Calculated properties

WC gives Sc₂PdAg (Fm-3m) a formation enthalpy of -0.62 eV/atom.
r2SCAN predicts that SrCaSn₂N₄ (P4mm) has a calculated direct band gap of 1.463 eV.
r²SCAN+D3(BJ) predicts that NaAlVO₄ (I-4) has a magnetic moment per atom of 0.14 μB per atom.
HSE06 predicts that ZnPbP2 (I-42d) has a calculated bandgap of 0.57 eV.
LDA gives IrSbTe (P2₁3) a cell volume per atom of 21.3 Å3/atom.
MS-PBEl gives Hf₂RuCu (Fm-3m) a D(E) averaged from about 0.2 eV below to about 0.2 eV above E_F of 0.686 states/eV per atom and an average electron speed at the Fermi level of 3.786 10⁵ m/s.
PBEsol predicts that ScIrSi₃ (I4mm) has a density of 6.656 g/cm3, an average nearest-neighbor distance ⟨d_NN⟩ of 2.434 angstrom, a cell parameter a of 4.053 angstrom, a c of 9.761 angstrom and a mean bond length between the Sc site and its 17 nearest neighbours of 3.153 angstrom.
PBEsol gives Cd₄SSeTe₂ (P-42m) a calculated bandgap of 0.42 eV.
LDA gives HgZn₃SeTe₃ (Pmm2) (+2.25% [100]/[010] shear strain) an E_strained − E_unstrained of 0.641 meV atom⁻¹ and a shear stress σ_s of 0.333 GPa.
r²SCAN+SOC gives TaRh₂ (Cmcm) ((010) in-plane biaxial strain of -3.6%, no out-of-plane cell relaxation) a D(E) averaged from about 0.2 eV below to about 0.2 eV above E_F of 0.604 states/eV per atom, an E_strained − E_unstrained of 80.49 meV atom⁻¹ and an average in-plane normal stress (+ tensile, − compressive) of -26.13 GPa.
WC predicts that lonsdaleite (carbon) has a cell volume per atom of 5.8 Å3/atom. As measured, it has a volume of 5.56 Å³/atom (diffraction).
SevenNet-l3i5 (machine-learned potential) predicts that LaAg2GeSi (I4mm) (remark: without LO-TO splitting) has a highest phonon wavenumber at q = 0 (without LO–TO splitting) of 327 1/cm.
PBEsol gives CuAg₃Ge₂S₄Te₂ (P1) a formation enthalpy of -0.19 eV/atom.
PBEsol gives MgCuP (P6₃mc) a conduction-band effective mass of 0.34 m0.
EAM (force field) gives L12 ZrPt₃ (biaxial ε_∥ = +1.5%, (001) plane) an E_strained − E_unstrained of -0.314 meV atom⁻¹ and an average in-plane normal stress (+ tensile, − compressive) of -0.179 GPa.
rSCAN gives GeSiN₂O (Cm) (biaxial ε_∥ = +1.5%, (001) plane) a calculated bandgap of 4.09 eV.